DFT results

Ta6CuSn (space group Pm-3) by GGA-PBEsol (remark: without LO-TO splitting) -> highest Γ-point phonon frequency 220 1/cm
MgSc2Pd3 (space group P4/mmm) by MACE-MPA-0 (machine-learned potential) (remark: without LO-TO splitting) -> highest Γ-point phonon frequency 267 1/cm
CdInGaSnAs4 (space group I-4) by r²SCAN -> atomic volume 27 Å³ per atom
Al6TeO12 (space group R-3) by HSE -> K0 237 GPa
LaAlSi (space group I4_1md) by PET-OMAD-S (machine-learned potential) -> heat of formation -0.6 eV/atom
NaO2Cl (space group C2/c) by MACE-MPA-0 (machine-learned potential) -> atomic volume 16 Å³ per atom
NaBrF2 (space group P6_3/mmc), under 4 GPa by r²SCAN -> static dielectric constant 5
PrMn2Ge2 (space group I4/mmm) by GGA-PBEsol (remark: doubtful: the run may have ended in a false, metastable or unconverged electronic or spin state) -> net magnetic moment μ 1.1 μB per atom; vs measured: saturation moment per atom 1.18 μB (single crystal, 0 K, magnetization)
InAl3BN5 (space group R3m) by r²SCAN -> harmonic mean of the directional hole effective masses 0.736 m_0
Ga3Al5N8 (space group P3m1) by r²SCAN -> lowest zone-centre optic mode frequency (negative when imaginary) 75.37 1/cm, directionally averaged lattice thermal conductivity κL at 300 K 142.1 W/m-K, 300 K lattice thermal conductivity (LTC) transverse to the c axis 176.5 W/m-K, c-axis lattice thermal conductivity at 300 K 73.36 W/m-K, average lattice thermal conductivity of the isotopically pure crystal at 300 K 149.9 W/m-K
SrAgO2 (space group Cmmm) by r²SCAN -> atomic volume 15 Å³ per atom
2H-InAs, uniaxial [0001] strain of +0.8% by PET-MAD-S 1.6+D3(BJ) (machine-learned potential) -> atomic volume 28 Å³ per atom; vs measured: unstrained InAs (F-43m): volume 27.79 Å³/atom (diffraction)
Ga9NAs8 (space group P31m), (10-10) biaxial strain, ε = +1.6% by GGA-PBEsol (remark: doubtful: differences from other cells or methods may come from unequal k-meshes, smearings or other settings; without LO-TO splitting) -> highest Γ-point phonon frequency 450 1/cm
NaZn2GaO4 (space group I-42m), (110) biaxial strain, ε = -1% by GGA-PBEsol -> static dielectric constant 8
Al3InSb4 (space group P-43m) by r²SCAN -> heat of formation -0.3 eV/atom
Cs2SiCl5I (space group I4mm) by r²SCAN (remark: without LO-TO splitting) -> highest Γ-point phonon frequency 400 1/cm